First-principles data

Compound, Symmetry, Functional, Remark, Result, lab value
2H-WTe2, P63/mmc, r²SCAN+rVV10, -, "BTE-calculated LTC along the a axis at room temperature using r2SCAN 26.19 W m-1 K-1; lattice contribution to the thermal conductivity along b at room temperature (Boltzmann transport, r2SCAN meta-GGA) 26.19 W m-1 K-1; c-axis lattice thermal conductivity at room temperature from the Boltzmann transport equation with r2SCAN 2.36 W m-1 K-1; r2SCAN BTE mean free path Λ50 at 50% thermal conductivity accumulation at room temperature 123.7 nm; direction-averaged phonon thermal conductivity of the isotopically pure crystal at room temperature from the Boltzmann transport equation with r2SCAN 18.77 W m-1 K-1; r2SCAN BTE 4ph share of heat-carrying phonon scattering at room temperature 3.3 %", -
La3Ga2AlCr2O12, I-42d, DFT-r2SCAN, without scattering by spins, "BTE-calculated LTC along the a axis at room temperature using r2SCAN 8.42 W m-1 K-1; lattice contribution to the thermal conductivity along b at room temperature (Boltzmann transport, r2SCAN meta-GGA) 8.42 W m-1 K-1; c-axis lattice thermal conductivity at room temperature from the Boltzmann transport equation with r2SCAN 8.74 W m-1 K-1; direction-averaged phonon thermal conductivity of the isotopically pure crystal at room temperature from the Boltzmann transport equation with r2SCAN 8.53 W m-1 K-1; κL along the highest-κ direction at room temperature (r2SCAN, BTE) 8.74 W m-1 K-1", -
SnGe7Te8, R3m, r²SCAN+rVV10, -, "BTE-calculated LTC along the a axis at room temperature using r2SCAN 2.62 W m-1 K-1; lattice contribution to the thermal conductivity along b at room temperature (Boltzmann transport, r2SCAN meta-GGA) 2.62 W m-1 K-1; c-axis lattice thermal conductivity at room temperature from the Boltzmann transport equation with r2SCAN 1.76 W m-1 K-1; r2SCAN BTE mean free path Λ50 at 50% thermal conductivity accumulation at room temperature 15.8 nm; direction-averaged phonon thermal conductivity of the isotopically pure crystal at room temperature from the Boltzmann transport equation with r2SCAN 2.36 W m-1 K-1; r2SCAN BTE 4ph share of heat-carrying phonon scattering at room temperature 12.2 %", -
MgZn2N2, P-3m1, DFT-r2SCAN, -, "BTE-calculated LTC along the a axis at room temperature using r2SCAN 3.60 W m-1 K-1; lattice contribution to the thermal conductivity along b at room temperature (Boltzmann transport, r2SCAN meta-GGA) 3.60 W m-1 K-1; c-axis lattice thermal conductivity at room temperature from the Boltzmann transport equation with r2SCAN 3.77 W m-1 K-1; r2SCAN BTE mean free path Λ50 at 50% thermal conductivity accumulation at room temperature 6.1 nm; direction-averaged phonon thermal conductivity of the isotopically pure crystal at room temperature from the Boltzmann transport equation with r2SCAN 3.68 W m-1 K-1; r2SCAN BTE 4ph share of heat-carrying phonon scattering at room temperature 23.4 %", -
Tb2OBr3, C2/m, r²SCAN+rVV10, -, "BTE-calculated LTC along the a axis at room temperature using r2SCAN 1.05 W m-1 K-1; lattice contribution to the thermal conductivity along b at room temperature (Boltzmann transport, r2SCAN meta-GGA) 4.60 W m-1 K-1; c-axis lattice thermal conductivity at room temperature from the Boltzmann transport equation with r2SCAN 1.51 W m-1 K-1; r2SCAN BTE mean free path Λ50 at 50% thermal conductivity accumulation at room temperature 21.4 nm; direction-averaged phonon thermal conductivity of the isotopically pure crystal at room temperature from the Boltzmann transport equation with r2SCAN 2.67 W m-1 K-1; r2SCAN BTE 4ph share of heat-carrying phonon scattering at room temperature 5.5 %", -
CdZnSeS, R3m, DFT-r2SCAN, -, "BTE-calculated LTC along the a axis at room temperature using r2SCAN 5.41 W m-1 K-1; lattice contribution to the thermal conductivity along b at room temperature (Boltzmann transport, r2SCAN meta-GGA) 5.41 W m-1 K-1; c-axis lattice thermal conductivity at room temperature from the Boltzmann transport equation with r2SCAN 5.89 W m-1 K-1; r2SCAN BTE mean free path Λ50 at 50% thermal conductivity accumulation at room temperature 114.7 nm; direction-averaged phonon thermal conductivity of the isotopically pure crystal at room temperature from the Boltzmann transport equation with r2SCAN 5.67 W m-1 K-1; r2SCAN BTE 4ph share of heat-carrying phonon scattering at room temperature 22.0 %", -
CdI2-type MgI2, -, r²SCAN+rVV10, -, "BTE-calculated LTC along the a axis at room temperature using r2SCAN 3.76 W m-1 K-1; lattice contribution to the thermal conductivity along b at room temperature (Boltzmann transport, r2SCAN meta-GGA) 3.76 W m-1 K-1; c-axis lattice thermal conductivity at room temperature from the Boltzmann transport equation with r2SCAN 0.71 W m-1 K-1; r2SCAN BTE mean free path Λ50 at 50% thermal conductivity accumulation at room temperature 17.0 nm; direction-averaged phonon thermal conductivity of the isotopically pure crystal at room temperature from the Boltzmann transport equation with r2SCAN 2.75 W m-1 K-1; r2SCAN BTE 4ph share of heat-carrying phonon scattering at room temperature 11.0 %", -
Sn2TeSe, R3m, r²SCAN+rVV10, -, "BTE-calculated LTC along the a axis at room temperature using r2SCAN 1.34 W m-1 K-1; lattice contribution to the thermal conductivity along b at room temperature (Boltzmann transport, r2SCAN meta-GGA) 1.34 W m-1 K-1; c-axis lattice thermal conductivity at room temperature from the Boltzmann transport equation with r2SCAN 1.19 W m-1 K-1; r2SCAN BTE mean free path Λ50 at 50% thermal conductivity accumulation at room temperature 3.4 nm; direction-averaged phonon thermal conductivity of the isotopically pure crystal at room temperature from the Boltzmann transport equation with r2SCAN 1.29 W m-1 K-1; r2SCAN BTE 4ph share of heat-carrying phonon scattering at room temperature 21.7 %", -
Ca2TaNbO4F2, Ima2, DFT-r2SCAN, -, "BTE-calculated LTC along the a axis at room temperature using r2SCAN 18.37 W m-1 K-1; lattice contribution to the thermal conductivity along b at room temperature (Boltzmann transport, r2SCAN meta-GGA) 3.71 W m-1 K-1; c-axis lattice thermal conductivity at room temperature from the Boltzmann transport equation with r2SCAN 16.36 W m-1 K-1; r2SCAN BTE mean free path Λ50 at 50% thermal conductivity accumulation at room temperature 46.8 nm; direction-averaged phonon thermal conductivity of the isotopically pure crystal at room temperature from the Boltzmann transport equation with r2SCAN 12.89 W m-1 K-1; r2SCAN BTE 4ph share of heat-carrying phonon scattering at room temperature 7.1 %", -
Ru2TiGe, P4/mmm, r²SCAN+rVV10, "without scattering by electrons; metallic, and in good metals electrons carry most of the heat; the lattice part leaves out scattering by electrons, so may be too high", "BTE-calculated LTC along the a axis at room temperature using r2SCAN 19.28 W m-1 K-1; lattice contribution to the thermal conductivity along b at room temperature (Boltzmann transport, r2SCAN meta-GGA) 19.28 W m-1 K-1; c-axis lattice thermal conductivity at room temperature from the Boltzmann transport equation with r2SCAN 13.96 W m-1 K-1; direction-averaged phonon thermal conductivity of the isotopically pure crystal at room temperature from the Boltzmann transport equation with r2SCAN 20.44 W m-1 K-1; κL along the highest-κ direction at room temperature (r2SCAN, BTE) 19.28 W m-1 K-1", "Ru2TiGe (Fm-3m): thermal conductivity = 11.2 W/(m K) (polycrystal, 300 K, less the electrons' part, PPMS thermal transport)"
CsDySb2Te5, Pnma, r²SCAN+rVV10, -, "BTE-calculated LTC along the a axis at room temperature using r2SCAN 0.46 W m-1 K-1; lattice contribution to the thermal conductivity along b at room temperature (Boltzmann transport, r2SCAN meta-GGA) 0.95 W m-1 K-1; c-axis lattice thermal conductivity at room temperature from the Boltzmann transport equation with r2SCAN 0.35 W m-1 K-1; r2SCAN BTE mean free path Λ50 at 50% thermal conductivity accumulation at room temperature 17.2 nm; direction-averaged phonon thermal conductivity of the isotopically pure crystal at room temperature from the Boltzmann transport equation with r2SCAN 0.59 W m-1 K-1; κL along the highest-κ direction at room temperature (r2SCAN, BTE) 0.95 W m-1 K-1", -
Cd2Si2AsP3, C2, DFT-r2SCAN, -, "BTE-calculated LTC along the a axis at room temperature using r2SCAN 9.93 W m-1 K-1; lattice contribution to the thermal conductivity along b at room temperature (Boltzmann transport, r2SCAN meta-GGA) 10.00 W m-1 K-1; c-axis lattice thermal conductivity at room temperature from the Boltzmann transport equation with r2SCAN 10.54 W m-1 K-1; r2SCAN BTE mean free path Λ50 at 50% thermal conductivity accumulation at room temperature 368.2 nm; direction-averaged phonon thermal conductivity of the isotopically pure crystal at room temperature from the Boltzmann transport equation with r2SCAN 10.29 W m-1 K-1; r2SCAN BTE 4ph share of heat-carrying phonon scattering at room temperature 9.0 %", -